compound & symmetry & case & observed & method & remark & result \\
\hline
Mo1 Nb1 & #38 & - & - & PBEsol & - & lowest optical phonon at the zone centre (negative if imaginary) 171.9 cm⁻¹; electron-phonon coupling constant λ 0.308; electrons' mean free path at 300 K 13.27 nm \\
TeO2 & C2 & +1.5% biaxial strain in the (100) plane & unstrained TeO2 (alpha, tetragonal paratellurite, P41212): electronic permittivity = 5.38 (single crystal, along c, 300 K, FT-IR reflectance); unstrained TeO2 (amorphous): refractive index = 2.239 (at 486.1 nm, ellipsometry) & PBEsol & doubtful: it relaxed to a cell whose proportions differ from the given one's by over 8% & lowest optical phonon at the zone centre (negative if imaginary) 96.80 cm⁻¹; mean electronic relative permittivity 5.315; long-wavelength refractive index (mean over directions) 2.305 \\
As1 B2 N1 & #115 & biaxial ε$_{∥}$ = +0.5%, (001) plane & - & LDA & - & lowest optical phonon at the zone centre (negative if imaginary) 312.3 cm⁻¹ \\
LiCuSc2S4 & I-42m & - & - & PBEsol & - & lowest optical phonon at the zone centre (negative if imaginary) 74.45 cm⁻¹; mean electronic relative permittivity 6.575; long-wavelength refractive index (mean over directions) 2.564 \\
Ag1 Au1 Ge1 Te4 Zn1 & #82 & - & - & PET-MAD-S 1.6 (machine-learned potential) & - & lowest optical phonon at the zone centre (negative if imaginary) 21.35 cm⁻¹ \\
As1 Cd2 O6 Y1 & #146 & - & - & PBEsol & - & lowest optical phonon at the zone centre (negative if imaginary) 79.51 cm⁻¹; mean electronic relative permittivity 4.801; long-wavelength refractive index (mean over directions) 2.191; birefringence (extraordinary less ordinary index) -0.059 \\
LiZn2GaO4 & I-42m & - & - & SevenNet-l3i5 (machine-learned potential) & - & lowest optical phonon at the zone centre (negative if imaginary) 145.3 cm⁻¹ \\
Cu1 Nb3 Ru4 & #139 & biaxial ε$_{∥}$ = -1.2%, (001) plane & - & SevenNet-l3i5 (machine-learned potential) & - & lowest optical phonon at the zone centre (negative if imaginary) 31.22 cm⁻¹ \\
IrAg7 & Fm-3m & +3% biaxial strain in the (001) plane & - & CHGNet 0.3.0 (machine-learned potential) & - & lowest optical phonon at the zone centre (negative if imaginary) 46.10 cm⁻¹ \\
Br2 Sr1 & #225 & fixed BaBr$_{2}$ cell & - & PBEsol & - & lowest optical phonon at the zone centre (negative if imaginary) 73.88 cm⁻¹ \\
As2 Cs1 Mg4 P1 & #123 & biaxial ε$_{∥}$ = +1%, (100) plane & - & HSE06 & - & lowest optical phonon at the zone centre (negative if imaginary) 34.48 cm⁻¹ \\
LaCu2InO4 & P-3m1 & -3% biaxial strain in the (0001) plane & - & HSE06 & - & lowest optical phonon at the zone centre (negative if imaginary) 33.54 cm⁻¹ \\
MgY2Cu & P4mm & - & - & PBEsol & - & lowest optical phonon at the zone centre (negative if imaginary) 86.16 cm⁻¹ \\
Al2 Nb1 Rh3 & #123 & fixed NbRh$_{3}$Ga$_{2}$ cell & - & HSE06 & - & lowest optical phonon at the zone centre (negative if imaginary) 107.4 cm⁻¹ \\
Nb1 S1 Se3 W1 & #156 & - & - & rVV10 & - & lowest optical phonon at the zone centre (negative if imaginary) 20.49 cm⁻¹ \\
Co3 Hf1 & #221 & - & - & PET-OMat-S (machine-learned potential) & - & lowest optical phonon at the zone centre (negative if imaginary) 114.2 cm⁻¹ \\